Calculated properties

hexagonal gallium monosulfide, vanadium replacing sulfur, 1 out of 16 / r2SCAN+rVV10 / unit cell dimension a: 3.578 Å / lattice constant c: 15.07 Å / mean distance between the dopant and its 3 nearest neighbours: 2.700 Å / atomic volume change ΔΩ/Ω0: -2.956 %
Nb2O5 (space group P-1), Al substituting for Nb, 1 in 8 / r²SCAN / unit cell dimension a: 3.794 Å / lattice constant b: 3.944 Å / lattice constant c: 6.674 Å / mean distance between the dopant and its 6 nearest neighbours: 1.896 Å / atomic volume change ΔΩ/Ω0: -2.481 %
Mo3S3I (space group R-3), bromine replacing iodine, 1 out of 4 / r²SCAN / unit cell dimension a: 9.717 Å / lattice constant c: 10.49 Å / mean distance between the dopant and its 3 nearest neighbours: 2.644 Å / atomic volume change ΔΩ/Ω0: -0.911 %
MgTi5N6 (space group C2/m), molybdenum replacing titanium (site 3 of 3), 1 out of 15 / r²SCAN / unit cell dimension a: 5.186 Å / lattice constant b: 8.987 Å / lattice constant c: 5.200 Å / mean distance between the dopant and its 6 nearest neighbours: 2.171 Å / atomic volume change ΔΩ/Ω0: 0.269 %
ScTiGe4 (space group Amm2) / r²SCAN / unit cell dimension a: 3.726 Å / lattice constant b: 3.746 Å / lattice constant c: 14.77 Å / volumetric mass density: 6.175 g cm⁻³ / mean nearest-neighbor separation: 2.635 Å / shortest interatomic distance: 2.531 Å
coesite (silicon(IV) oxide), bismuth replacing silicon (site 2 of 2), 1 out of 8 / r²SCAN / unit cell dimension a: 7.198 Å / lattice constant b: 12.55 Å / lattice constant c: 7.209 Å / mean distance between the dopant and its 4 nearest neighbours: 2.099 Å / atomic volume change ΔΩ/Ω0: 4.661 %
Mg3Rh2Zn4 (space group C2/m) / r²SCAN / unit cell dimension a: 8.985 Å / lattice constant b: 3.874 Å / lattice constant c: 8.299 Å / volumetric mass density: 6.707 g cm⁻³ / mean nearest-neighbor separation: 2.653 Å / lattice angle β of the conventional cell: 112.2 °
α-TiAu, nickel replacing titanium, 1 out of 16 / r²SCAN / unit cell dimension a: 3.320 Å / lattice constant c: 6.058 Å / mean distance between the dopant and its 14 nearest neighbours: 2.965 Å / atomic volume change ΔΩ/Ω0: -0.786 %
Ni4ZnAl3 (space group P4/mmm), cadmium replacing aluminum (site 1 of 2), 1 out of 12 / r²SCAN / unit cell dimension a: 2.885 Å / lattice constant c: 11.43 Å / mean distance between the dopant and its 8 nearest neighbours: 2.602 Å / atomic volume change ΔΩ/Ω0: 1.690 %
Sn7Ge2Si7 (space group P2), gallium replacing tin (site 4 of 5), 1 out of 14 / r²SCAN / unit cell dimension a: 5.913 Å / lattice constant b: 5.967 Å / lattice constant c: 11.84 Å / mean distance between the dopant and its 4 nearest neighbours: 2.432 Å / atomic volume change ΔΩ/Ω0: -1.450 %
Ca3YZr2N6, (010)-oriented film, approximately 10 Å in thickness, {11-20}-oriented with respect to the parent hexagonal axes / GGA-PBEsol / unit cell dimension a: 5.793 Å / lattice constant b: 5.906 Å / mean nearest-neighbor separation: 2.194 Å / geometric thickness (center to center of the outermost atoms): 8.516 Å
platinum (space group P6_3/mmc) / r²SCAN / unit cell dimension a: 2.756 Å / lattice constant c: 9.333 Å / volumetric mass density: 21.11 g cm⁻³ / mean nearest-neighbor separation: 2.756 Å / shortest interatomic distance: 2.756 Å [measured: Pt (Fm-3m): density = 21.44 g/cm³ (293 K, X-ray)]
Mn6WFe (space group Amm2) / GGA-PBEsol (remark: doubtful) / unit cell dimension a: 3.884 Å / lattice constant b: 5.982 Å / lattice constant c: 7.816 Å / volumetric mass density: 10.41 g cm⁻³ / mean nearest-neighbor separation: 2.412 Å / average distance d_avg from Fe to the 14 nearest atoms: 2.622 Å
LiLa2FeO6 (space group R-3), palladium replacing lithium, 1 out of 4 / r²SCAN (remark: not the ground state) / unit cell dimension a: 5.532 Å / lattice constant c: 13.22 Å / mean distance between the dopant and its 6 nearest neighbours: 1.987 Å / atomic volume change ΔΩ/Ω0: 4.207 %
Hf3ZrS8 (space group C2/m), arsenic replacing sulfur (site 4 of 4), dopant: As, 12.5% / r2SCAN+D3(BJ) (remark: doubtful) / unit cell dimension a: 24.38 Å
Cu2SiSe3 (space group Imm2) / r²SCAN / unit cell dimension a: 3.888 Å / lattice constant b: 11.55 Å / lattice constant c: 5.535 Å / volumetric mass density: 5.239 g cm⁻³ / mean nearest-neighbor separation: 2.327 Å / shortest interatomic distance: 2.259 Å [measured: Cu2SiSe3 (β, monoclinic, Cc): density = 5.237 g/cm³ (X-ray density)]
Y2Ge2Bi (space group P4/mbm), Sn substituting for Bi, 1 in 6 / r²SCAN / unit cell dimension a: 7.648 Å / lattice constant c: 4.119 Å / mean distance between the dopant and its 4 nearest neighbours: 2.972 Å / atomic volume change ΔΩ/Ω0: -0.646 %
Mg2VO3 (space group Immm), sulfur replacing oxygen (site 2 of 2), 1 out of 18 / r²SCAN / unit cell dimension a: 3.003 Å / lattice constant b: 4.313 Å / lattice constant c: 9.194 Å / mean distance between the dopant and its 6 nearest neighbours: 2.305 Å / atomic volume change ΔΩ/Ω0: 4.465 %
PtSi2 (space group Pnnm) / r²SCAN / unit cell dimension a: 5.627 Å / lattice constant b: 6.047 Å / lattice constant c: 2.816 Å / volumetric mass density: 8.708 g cm⁻³ / mean nearest-neighbor separation: 2.390 Å / average distance d_avg from Pt to the 8 nearest atoms: 2.557 Å
Fe6IrGa (space group R-3m) / r²SCAN / unit cell dimension a: 4.129 Å / lattice constant c: 20.34 Å
VNbO4 (space group Pbcn) / r²SCAN / unit cell dimension a: 4.574 Å / lattice constant b: 11.63 Å / lattice constant c: 4.833 Å
Ta3AlC2 (space group P63/mmc) / r²SCAN / unit cell dimension a: 3.086 Å / lattice constant c: 19.21 Å [measured: a = 3.1, c = 19.2 Å (293 K, diffraction)]
cubic trihafnium tetranitride, gold replacing hafnium, 1 out of 12 / r²SCAN / unit cell dimension a: 6.744 Å / mean distance between the dopant and its 8 nearest neighbours: 2.429 Å / atomic volume change ΔΩ/Ω0: 1.663 %
Mg8SiSn3 (space group Pm-3m), gallium replacing tin, 1 out of 6 / r²SCAN / unit cell dimension a: 6.619 Å / mean distance between the dopant and its 8 nearest neighbours: 2.786 Å / atomic volume change ΔΩ/Ω0: -1.669 %
TiGe3O8 (space group Pmmm), aluminum replacing titanium, 1 out of 4 / r²SCAN / unit cell dimension a: 2.876 Å / lattice constant b: 6.286 Å / lattice constant c: 6.316 Å / mean distance between the dopant and its 6 nearest neighbours: 1.894 Å / atomic volume change ΔΩ/Ω0: -0.947 %
scheelite lutetium vanadate, dysprosium replacing lutetium, dopant: Dy, 12.5% / GGA-PBEsol / unit cell dimension a: 4.961 Å / lattice constant c: 10.97 Å / mean distance between the dopant and its 8 nearest neighbours: 2.341 Å / atomic volume change ΔΩ/Ω0: 0.516 %
layered perovskite Sr2RuO4 (space group I4/mmm), As substituting for O (next to 1 Ru), 1 in 20 / r²SCAN / unit cell dimension a: 3.878 Å / lattice constant c: 13.14 Å / average distance from the impurity site to its closest neighbour: 2.337 Å / atomic volume change ΔΩ/Ω0: 4.125 %
La2Pd3CuAl4 (space group P-4m2), nickel replacing palladium (4-fold site), 1 out of 12 / r²SCAN / unit cell dimension a: 4.389 Å / lattice constant c: 10.07 Å / mean distance between the dopant and its 4 nearest neighbours: 2.401 Å / atomic volume change ΔΩ/Ω0: -0.675 %
Mg2Cd2Se3Te (space group R3m), Bi substituting for Te, 1 in 4 / r²SCAN / unit cell dimension a: 4.330 Å / lattice constant c: 43.14 Å / mean distance between the dopant and its 4 nearest neighbours: 2.821 Å / atomic volume change ΔΩ/Ω0: 0.176 %
Co5NiS8 (space group I-4m2) / r²SCAN / unit cell dimension a: 6.561 Å / lattice constant c: 9.279 Å
wurtz-stannite MgCu2SiS4, platinum replacing copper, dopant: Pt, 25% / r²SCAN / unit cell dimension a: 7.432 Å / lattice constant b: 6.586 Å / lattice constant c: 6.159 Å / mean distance between the dopant and its 4 nearest neighbours: 2.475 Å / atomic volume change ΔΩ/Ω0: 0.964 %
Co2Pd (space group P-62m) / GGA-PBEsol / unit cell dimension a: 4.488 Å / lattice constant c: 4.121 Å / volumetric mass density: 10.36 g cm⁻³ / mean nearest-neighbor separation: 2.517 Å / shortest interatomic distance: 2.486 Å